Calculated properties

Task: estimate the DD-RSH-CAM with spin-orbit coupling result for Cu2Al2TeS3 (space group C2, no. 5).
Answer: calculated band gap 2.88 eV

Q: What does r2SCAN give for a MgBAsO5(001) slab (space group P21/c, no. 14)?
A: The ionization energy is 7.01 eV.

Q: What does HSE06 give for La2W2O9 (space group P21/c, no. 14)?
A: The calculated least direct gap is 4.78 eV.

Task: estimate the r2SCAN result for ZrTiO4 (space group P2/c, no. 13).
Answer: volume 10.6 Å³/atom

Task: estimate the HSE06 result for B2TeO6 (space group P21/c, no. 14).
Answer: calculated band gap 5.43 eV

Q: What does HSE06 give for MgAl2SiN4 (space group Pc, no. 7)?
A: The calculated least direct gap is 5.47 eV.

Task: estimate the r2SCAN result for a delta′-SrSiO3(001) slab.
Answer: surface energy 0.83 J/m2

Q: What does r2SCAN give for Ba5Zn2(BO3)4F2 (space group C2/c)?
A: The volume is 14.5 Å³/atom.

Task: estimate the r2SCAN+rVV10 result for SrSn2Bi (space group P4/mmm, no. 123).
Answer: density 7.53 g/cm³, energy above competing phases 76 meV/atom, cohesive energy 3.26 eV/atom and states at Fermi level 0.63 per eV per atom

Q: What does r2SCAN give for Ta4Ni2Pt3 (space group Cmmm, no. 65)?
A: The bulk modulus is 260 GPa.

Task: estimate the r2SCAN result for NiTi2Mo14S31 (space group P1, no. 1).
Answer: density 4.59 g/cm³, energy above competing phases 92 meV/atom, cohesive energy 4.78 eV/atom and states at Fermi level 0.14 per eV per atom

Q: What does r2SCAN+rVV10 give for ZnCoP2S6 (space group P21)?
A: The shear modulus is 22 GPa and the Young's modulus is 55 GPa.

Task: estimate the r2SCAN result for Pd13Si2 (space group P-1, no. 2).
Answer: bulk modulus 162 GPa

Task: estimate the HSE06 result for BaSb2Te4 (space group Cmcm, no. 63).
Answer: calculated band gap 0.43 eV

Measurements on GeF2 (P212121) find a volume of 16.73 Å³/atom (diffraction).
Task: estimate the r2SCAN+D4 result for GeF2 (space group P212121, no. 19).
Answer: volume 15.6 Å³/atom

Q: What does a learned potential, on slabs that it relaxed and DFT didn't give for Cs2CuNbTe4 (space group Fddd)?
A: The mean surface energy of the equilibrium shape, from slabs that a learned potential relaxed and DFT didn't is 0.23 J/m², the share of the equilibrium shape on its main form of face, from slabs that a learned potential relaxed and DFT didn't is 41 %, the flatness of the equilibrium shape, from slabs that a learned potential relaxed and DFT didn't is 1.38, the elongation of the equilibrium shape, from slabs that a learned potential relaxed and DFT didn't is 2.05 and the sphericity of the equilibrium shape, from slabs that a learned potential relaxed and DFT didn't is 0.82.

Task: estimate the r2SCAN+rVV10 result for Dy2NCl3 (space group Pbcn, no. 60).
Answer: density 5.77 g/cm³ and energy above competing phases -29 meV/atom

Task: estimate the HSE06 result for KBiTeS (space group F-43m, no. 216).
Answer: calculated least direct gap 2.02 eV and calculated band gap with spin-orbit coupling 1.08 eV

Task: estimate the r2SCAN result for a Ti4Mo3Co(10-17) slab (space group R-3m, no. 166).
Answer: work function 3.59 eV

Q: What does r2SCAN give for a half-Heusler TiCoSb(111) slab (no spin) (remark: may be polar)?
A: The surface energy is 1.97 J/m2.

Task: estimate the rev-vdW-DF2 result for Al2Te5 (space group C2/c).
Answer: net moment 0.00 μB/atom

Task: estimate the r2SCAN result for Nb8Rh8GaGe7 (space group F-43m, no. 216).
Answer: energy of formation -0.63 eV/atom

Task: estimate the r2SCAN+rVV10 result for Y2MgHfTe6 (space group P-31m, no. 162).
Answer: net moment 0.00 μB/atom

Task: estimate the RPBE result for a Zr2Pt7Au(001) slab (space group C2/m, no. 12).
Answer: adsorption energy of H by RPBE -0.37 eV, adsorption energy of OH by RPBE 0.83 eV and adsorption energy of H less that of OH by RPBE -1.20 eV

Q: What does HSE06 give for CsY2CuSe4 (space group Cmcm, no. 63) (elements: metals) (remark: another defect is cheaper)?
A: The energy of the cheapest swap of two unlike atoms is 2.27 eV.

Task: estimate the r2SCAN result for FeIn2 (space group P4/mmm, no. 123).
Answer: largest atomic moment 2.74 μB, magnetisation 0.00 T, size of the spin polarisation at Fermi level 0.00 % and lead of parallel spins over the best other order -65.1 meV per magnetic atom

Task: estimate the r2SCANh result for CaSiP2 (space group Fdd2, no. 43).
Answer: volume 21.8 Å³/atom

Task: estimate the r2SCAN result for CuAl3PN5 (space group P21, no. 4).
Answer: electronic permittivity by r2SCAN 4.81

Q: What does r2SCAN+rVV10 give for Be3SiPS2Br3 (space group I212121, no. 24)?
A: The volume is 19.6 Å³/atom.

Task: estimate the r2SCAN result for MoGeSi (space group Pnma, no. 62).
Answer: energy of formation -0.31 eV/atom

Q: What does r2SCAN+rVV10 give for a Hg2SnGeAs4(110) slab (space group I-4, no. 82)?
A: The surface energy is 0.60 J/m2.

Task: estimate the PBEsol result for Mo2BC (space group Cmcm, no. 63).
Answer: energy of formation -0.34 eV/atom